DFT results

Formula; Space group; Case; Method; Remark; Enthalpy of formation [eV per atom]; measured
rhombohedral Fe2LuO4; #166; -; vdW-DF2; -; -2.3; -
defect chalcopyrite HgIn2Te4; #82; -; PBEsol; -; -0.3; -
cubic indium monophosphide; #216; -; r²SCAN; -; -0.4; formation enthalpy -88.7 kJ/mol, or -0.46 eV/atom (298 K)
hexagonal dinickel phosphide; -; -; HSE06; -; -0.5; formation enthalpy -44 kcal/mol (298 K)
tetragonal Cs5P5Se12; #81; -; AM05; -; -0.6; -
B2 TiRu; Pm-3m; -; MACE-MPA-0 (a learned potential that was trained on PBE), at its own relaxed structure and not DFT's; -; -0.8; formation enthalpy -154 kJ/mol (by calorimetry)
cubic potassium fluoride; #225; -; PET-MAD (a learned potential that was trained on r2SCAN), at its own relaxed structure and not DFT's; -; -3.0; formation enthalpy -568.7 kJ/mol (298 K, thermochemical table)
L12 Pd3Y; -; -; BLYP; -; -0.9; formation enthalpy -316 kJ/mol (direct synthesis calorimetry)
tetragonal SrC2; I4/mmm; -; HSE06; -; 0.0; formation enthalpy -18 kcal/mol (298 K)
alpha-AlBO4Pb; -; -; revPBE; -; -2.2; -
α-trimagnesium dibismuthide; #164; -; AM05; -; -0.2; formation enthalpy -155 kJ/mol (La2O3 type (D5_2), 298 K)
B27 titanium monosilicide; -; -; revPBE+D3; -; -0.9; formation enthalpy -159 kJ/mol
B2 ScIr; Pm-3m; -; r2SCAN+D3; -; -1.1; formation enthalpy -180 kJ/mol, or -0.93 eV per atom (give or take 0.031, by direct synthesis calorimetry)
cubic iron monogermanide; -; -; PBE; -; -0.1; -
alpha-SnS; Pnma; -; vdW-DF2; -; -0.6; formation enthalpy -100 kJ/mol (298 K)
cubic neodymium hexaboride; #221; -; BLYP; -; -0.5; formation enthalpy -327 kJ/mol (at 298 K)
Ni3Sn-type lanthanum trialuminide; -; -; PBEsol; -; -0.4; formation enthalpy -176 kJ/mol (powder, direct calorimetry)
orthorhombic caesium tin iodide; #62; -; r2SCAN+rVV10, corrected for spin-orbit coupling; it relaxed far from the starting structure; -1.0; -
orthorhombic Cu2Y; #74; -; PET-MAD (a learned potential that was trained on r2SCAN), at its own relaxed structure and not DFT's; -; -0.3; -
rock-salt EuTe; Fm-3m; -; PBEsol; -; -1.7; formation enthalpy -389.9 kJ/mol (rock-salt, 298 K)
tetragonal Ru2Si2U; #139; -; B3LYP; -; -1.0; -
monoclinic BiCdClO2; #11; -; r2SCAN+D4; -; -1.4; -
Y-211 (Y-211); -; -; HSE06+D3; -; -3.0; formation enthalpy -2660 kJ/mol (orthorhombic Pnma, 298 K, dissolution calorimetry)
LiSrAl3N4; P-1; -; MS2; -; -1.2; -
orthorhombic RTA; #33; -; HSEsol; -; -2.3; -
cooperite (platinous sulfide); -; structure relaxed at the r²SCAN level; RPA; -; -0.4; formation enthalpy -0.423 eV/atom (cooperite)
orthorhombic Ba2GaTe5Y; #36; -; vdW-DF2; -; -1.4; -
rhombohedral GeNa2S4Sr; #161; -; revPBE+D3; -; -1.3; -
perite (BiClO2Pb); -; -; PBEsol; -; -1.3; -
half-Heusler ErPdSb; -; -; rev-vdW-DF2; -; -1.1; -
magnetoplumbite-type BaM; -; -; r2SCAN0; -; -2.1; -
CaC2-type lutetium dicarbide; -; -; r2SCAN0; -; -0.3; formation enthalpy -117 kJ/mol (298 K)